formula & symmetry & case & functional & remark & result & measured \\
\hline
V2O5 (vanadia) & P-1, triclinic & -2% uniaxial strain parallel to [100] & rVV10 & doubtful & cell parameter a 4.197 angstrom; cell parameter along the c axis 6.743 angstrom; average distance from each atom to its closest neighbor 1.687 angstrom; minimum first-shell coordination distance d_min of O 1.602 angstrom & - \\
CdZnSe2 & Pmc21 & - & DD-r2SCANH & - & calculated smallest valence-to-conduction band gap at the same k-point 2.233 eV & CdZnSe2 (alloy, F-43m): band gap 2.1 eV (experimental value quoted from Adachi's 2009 compilation) \\
AlYO3 & P21/m & - & B3LYP & - & calculated smallest valence-to-conduction band gap at the same k-point 4.701 eV & - \\
MgPt2Al & P4/mmm & - & HISS & without LO-TO splitting & maximum zone-center phonon frequency (no LO-TO splitting) 375 1/cm & - \\
Ba2Cd3Ge & R-3m & - & PBEsol & - & elastic tensor component C33 61.72 GPa; elastic tensor component C44 22.23 GPa; Poisson's ratio (Voigt–Reuss–Hill average) 0.285; longitudinal acoustic velocity (polycrystalline average) 3.148 km/s; transverse sound velocity vt of the polycrystalline aggregate 1.727 km/s; Debye temperature from elastic wave velocities 191.0 K & - \\
KAgC2 & P4/mmm & - & HSE06 & without LO-TO splitting & maximum zone-center phonon frequency (no LO-TO splitting) 2049 1/cm & highest zone-centre phonon 1963 cm⁻¹ (Raman) \\
Li4HgN2 & R-3m, rhombohedral & - & SevenNet-0 (machine-learned potential) & - & volume per atom 11.8 Å³/atom & - \\
Ag2Sc2S3Se & C2, monoclinic & +1% (001) biaxial strain & PBEsol & without LO-TO splitting & maximum zone-center phonon frequency (no LO-TO splitting) 349 1/cm & - \\